Sc2C (space group R-3m) / r2SCAN meta-GGA / cell volume per atom 17.7 Å3/atom
monoclinic Ni(NH3)2Cl2 (space group C2/m, #12) / r2SCAN+rVV10 / cell volume per atom 10.2 Å3/atom
orthorhombic Cs2HgI4 (space group Pnma, #62) / r2SCAN+rVV10 / cell volume per atom 47.8 Å3/atom [lab value: Cs2HgI4 (P21): volume 50.80 Å³/atom (diffraction)]
KTlTe2 (space group I222) / r2SCAN+rVV10 / cell volume per atom 34.0 Å3/atom
hexagonal NaSrP (space group P-62m, #189) / LAK / cell volume per atom 25.4 Å3/atom
monoclinic CsCoFeO4 (space group C2, #5) / r2SCAN+U / cell volume per atom 18.2 Å3/atom
hexagonal RbAuS (space group P-6m2, #187) / r2SCAN+rVV10 / cell volume per atom 26.1 Å3/atom [lab value: RbAuS (Cmcm): volume 29.63 Å³/atom (diffraction)]
tetragonal K3Mn4F12 (space group P4/mmm, #123) / r2SCAN+U / cell volume per atom 14.6 Å3/atom
monoclinic Sr2Fe2O5 (space group C2/c, #15) / r2SCAN+rVV10 / cell volume per atom 12.9 Å3/atom [lab value: Sr2Fe2O5 (Ima2): volume 13.57 Å³/atom (diffraction)]
hexagonal Zr6CoSb2 (space group P-62m, #189) / r2SCAN meta-GGA / cell volume per atom 21.2 Å3/atom
monoclinic Pb3(AsO4)2 (space group Cm, #8) / DFT (PBE) / cell volume per atom 16.1 Å3/atom [lab value: Pb3(AsO4)2 (P21/c): volume 15.04 Å³/atom (diffraction)]
tetragonal Sr2FeTiO6 (space group P4/mmm, #123) / r2SCAN+U / cell volume per atom 11.7 Å3/atom